Q: What does Boltzmann equation in PET-MAD, on a structure that the potential relaxed and DFT didn't give for Mg3ZnSe4 in P-43m (temperature: 300)?
A: The share of the lattice thermal conductivity that is tunnelling between modes at 300 K by the Boltzmann equation in a learned potential is 1.58 %, the share of the heat-carrying phonons' scattering that is by four-phonon collisions at 300 K by the Boltzmann equation in a learned potential is 14.4 %, the free path beyond which half of the heat is carried at 300 K by the Boltzmann equation in a learned potential is 112.5 nm, the lattice thermal conductivity along a at 300 K by the Boltzmann equation in a learned potential is 16.72 W/(m K), the lattice thermal conductivity along b at 300 K by the Boltzmann equation in a learned potential is 16.72 W/(m K) and the lattice thermal conductivity along c at 300 K by the Boltzmann equation in a learned potential is 16.72 W/(m K).

Q: What does r2SCAN+rVV10 give for a (11-20)-oriented CrFeH2O4 surface in No. 160?
A: The ionization energy is 5.35 eV.

Task: estimate the r2SCAN+rVV10 result for RbScS2 in P63/mmc.
Answer: volume 23.9 Å³/atom
As measured, RbScS2 (R-3m) has a volume of 23.98 Å³/atom (293 K, diffraction).

Task: estimate the r²SCAN result for the (102) surface of Ni4SiB in P4/nbm (no spin).
Answer: surface energy 2.21 J/m2

Q: What does r2SCAN+rVV10 give for AsSb in No. 198?
A: The volume is 28.1 Å³/atom.
When AsSb (R-3m) is measured, the volume is 25.35 Å³/atom (diffraction).

Q: What does r²SCAN give for KWMo2Te3 in P21/m?
A: The resistivity at 300 K of a square wire 8 nm wide in r2SCAN is 90.0 μΩ cm.

Task: estimate the r²SCAN result for AuCa in No. 221.
Answer: energy of formation -0.82 eV/atom

Task: estimate the HSE result for CaO11Ta4 in No. 182.
Answer: energy of formation -3.06 eV/atom

Task: estimate the r²SCAN result for a (10-13)-oriented Ba3NSb surface in No. 194 (remark: may be polar).
Answer: surface energy 0.55 J/m2

Task: estimate the r2SCAN, for the best-conducting or the mean polarisation result for La4O27Ti2W7 in No. 150 (wavelength: 633, thickness: 10).
Answer: energy of the lowest plasmon for the best-conducting or the mean polarisation 2.19 eV

Q: What does r²SCAN give for perovskite ErGaO3?
A: The density is 8.81 g/cm³ and the energy above competing phases is 28 meV/atom.

Task: estimate the r²SCAN result for Ni3GaTe2 in P63/mmc.
Answer: density 7.41 g/cm³, energy above competing phases -8 meV/atom, cohesive energy 3.86 eV/atom and states at Fermi level 0.61 per eV per atom